DFT results

Calculations on the scandium hafnium sulfide Sc2HfS4 in No. 65 with HSE06 hybrid DFT (remark: without LO-TO splitting) yield a highest zone-center phonon frequency of 352 cm-1. With DD-PBE0, we obtain for the lithium scandium yttrium selenide Li2ScYSe4 in No. 10 a theoretical smallest direct gap of 2.305 eV. With r2SCAN meta-GGA, we obtain for CdZrZn2 intermetallic in No. 123 (constrained to the MgZrZn2 lattice) a density of states within about 0.2 eV of the Fermi level of 0.394 states/eV per atom, a mean Fermi velocity of 6.600 10⁵ m/s, a Drude plasma energy (mean over directions) of 5.324 eV, a Drude plasma energy (in the basal plane) of 5.209 eV, a Drude plasma energy (along c) of 5.547 eV and a resistivity times mean free path, ρλ (mean over directions) of 12.61 10⁻¹⁶ Ω m². Calculations on ReFePd in P3m1 (on the lattice of ReFeNi) with DFT-LDA yield a density of states within about 0.2 eV of the Fermi level of 0.895 states/eV per atom and a mean Fermi velocity of 4.104 10⁵ m/s. Calculations on MgLaCd2 intermetallic in No. 225 with r2SCAN meta-GGA yield a formation energy of -0.37 eV/atom. Calculations on FeZn5 intermetallic in No. 155 with HSE06 hybrid DFT (remark: not the ground state) yield a net magnetic moment of 0.46 μB/atom. In experiments on AuSn2 (Pbca), the volume is 23.88 Å³/atom (diffraction). With HSE06 hybrid DFT, we obtain for AuSn2 in Pnnm a volume of 25.3 Å³/atom. With MN12-SX, we obtain for the potassium barium bismuth oxide KBa2BiO5 in No. 71 (-3% equibiaxial strain in (010), other strain components zero) a theoretical band gap of 3.40 eV.